Calculated properties

1. WSSe in #164, under biaxial strain of +2.4% in the (0001) plane: PET-OMat-S+D3(BJ) (machine-learned potential) mean atomic volume 19.5 Å^3/atom
2. C54 titanium disilicide in #70, under biaxial strain of -2.4% in the (010) plane: DFT (PBEsol) mean atomic volume 13.3 Å^3/atom; vs experiment: unstrained TiSi2 (Fddd): volume 14.14 Å³/atom (diffraction)
3. rock-salt HfN in Fm-3m: r2SCAN+rVV10 mean atomic volume 11.4 Å^3/atom; vs experiment: volume 11.53 Å³/atom (diffraction)
4. AlBN₂ in #59, at a pressure of 4 GPa: rev-vdW-DF2 mean atomic volume 8.9 Å^3/atom